formula; space group; functional; result; measured
fluorite-type AuIn2; -; RPBE+D3; cell volume per atom 24.6 Å^3/atom; volume = 22.91 Å³/atom (diffraction)
dolomite-type SrB2SnO6; R-3; GGA-PBEsol; "ρ 4.512 g/cm^3; mean distance to the closest neighbouring atom 1.565 angstrom; lattice parameter a 4.957 angstrom; lattice constant c 16.81 angstrom; mean bond length between the Sr site and its 6 nearest neighbours 2.521 angstrom"; a = 4.941, c = 16.768 Å (diffraction)